DFT results

r2SCAN meta-GGA run on CdNb2O6 in C2/m, -1.2% biaxial strain in the (001) plane finished: volume per atom = 13.2 Å^3/atom
PET-MAD-S 1.6 (machine-learned potential) run on CaGaSn in P63/mmc, at 2 GPa finished: volume per atom = 24.5 Å^3/atom
DFT-LDA run on Hg3SnSeTe3 in R3m finished: volume per atom = 25.7 Å^3/atom
HSE06 hybrid DFT run on Ti5MnRh4 in P4/mmm finished: volume per atom = 14.3 Å^3/atom
PET-OMat-S (machine-learned potential) run on Al6In2N in Fm-3m finished: volume per atom = 17.4 Å^3/atom
HSE06 hybrid DFT run on WNiP in P-62m, -2.4% uniaxial strain along [0001] finished: volume per atom = 12.0 Å^3/atom
r2SCAN meta-GGA run on InAl3N2Sb2 in Cmm2 finished: volume per atom = 19.5 Å^3/atom
HSE06 hybrid DFT run on La4Ti3O12 in R-3, at 3 GPa finished: volume per atom = 12.0 Å^3/atom; vs measured: La4Ti3O12 (R-3) at ambient pressure: volume 12.33 Å³/atom (diffraction)
MACE-MPA-0 (machine-learned potential) run on ordered Sn2.5Si1.5Pb in Imm2, +1% biaxial strain in the (001) plane (remark: doubtful: it relaxed to a cell whose proportions differ from the given one's by over 8%) finished: volume per atom = 31.7 Å^3/atom
DFT-LDA run on Al2Ge2O7 in C2/c finished: volume per atom = 11.1 Å^3/atom; vs measured: volume 11.39 Å³/atom (diffraction)
DFT (PBEsol) run on Mn2IrCo2PdGa2 in P-4m2, -1.2% biaxial strain in the (001) plane finished: volume per atom = 12.6 Å^3/atom
DFT (PBEsol) run on B3 MgTe, +0.5% biaxial strain in the (110) plane finished: volume per atom = 33.6 Å^3/atom; vs measured: unstrained MgTe (P63mc): volume 32.42 Å³/atom (diffraction)
r2SCAN meta-GGA run on Cr5Al2CN2 in R-3m, spins ferromagnetic (remark: doubtful) finished: volume per atom = 10.9 Å^3/atom
HSE06 hybrid DFT run on anti-Ruddlesden–Popper Ca4As2O in I4/mmm, +0.75% biaxial strain in the (100) plane finished: volume per atom = 23.0 Å^3/atom
r2SCAN meta-GGA run on MoNi3 in Pmmn finished: volume per atom = 11.5 Å^3/atom; vs measured: volume 11.90 Å³/atom (diffraction)
DFT-LDA run on CS2 in P42/mnm, at 1 GPa finished: volume per atom = 20.8 Å^3/atom